{"compound": "ordered VW0.5Mo0.5Te4", "space_group": "P3m1", "system": "+1% (0001) biaxial strain", "method": "rev-vdW-DF2", "mean atomic volume [Å³/atom]": 25.5}
{"compound": "ordered Mg0.5Zn0.5O", "space_group": "Pm", "system": "+2% (010) biaxial strain", "method": "GGA-PBEsol", "mean atomic volume [Å³/atom]": 12.1}
{"compound": "NbWSSe3", "space_group": "P3m1", "system": "+2% biaxial strain in the (0001) plane", "method": "GFN1-xTB (tight binding)", "mean atomic volume [Å³/atom]": 18.5}
{"compound": "α-Si3N4", "system": "+2.4% uniaxial deformation along [11-20]", "measured": "unstrained Si3N4 (P31c): volume = 10.49 Å³/atom (diffraction)", "method": "GGA-PBE", "mean atomic volume [Å³/atom]": 10.9}
{"compound": "R8 Si", "space_group": "R-3", "system": "+0.5% (0001) biaxial strain", "measured": "unstrained Si (Fd-3m): volume = 20.02 Å³/atom (298 K, diffraction)", "method": "SevenNet-0 (machine-learned potential)", "mean atomic volume [Å³/atom]": 18.8}
{"compound": "RuPdZn2", "space_group": "Pmm2", "system": "+1% (010) biaxial strain", "method": "PET-MAD-S 1.6 (machine-learned potential)", "mean atomic volume [Å³/atom]": 14.0}
{"compound": "ordered Ga0.75Al0.25Bi", "space_group": "R3m", "method": "GGA-PBE", "mean atomic volume [Å³/atom]": 34.1}
{"compound": "zinc-blende InP", "space_group": "F-43m", "system": "-1.5% uniaxial strain along [110]", "measured": "unstrained InP (F-43m): volume = 25.41 Å³/atom (diffraction)", "method": "PET-OMat-S (machine-learned potential)", "mean atomic volume [Å³/atom]": 26.3}
{"compound": "Hf3MoN2", "space_group": "Amm2", "system": "+3.6% uniaxial deformation along [001]", "method": "PET-OMat-S (machine-learned potential)", "mean atomic volume [Å³/atom]": 14.8}
{"compound": "Rb2CaH4", "space_group": "I4/mmm", "system": "-3% (110) biaxial strain", "measured": "unstrained Rb2CaH4 (I4/mmm): volume = 21.43 Å³/atom (diffraction)", "method": "GGA-PBEsol", "mean atomic volume [Å³/atom]": 19.6}
{"compound": "Ta3NiSi4", "space_group": "Pm", "system": "-4.5% (001) biaxial strain", "method": "PET-OMAD-S (machine-learned potential)", "mean atomic volume [Å³/atom]": 14.2}
{"compound": "HfZr2GeO8", "space_group": "Amm2", "method": "MACE-MPA-0 (machine-learned potential)", "mean atomic volume [Å³/atom]": 11.4}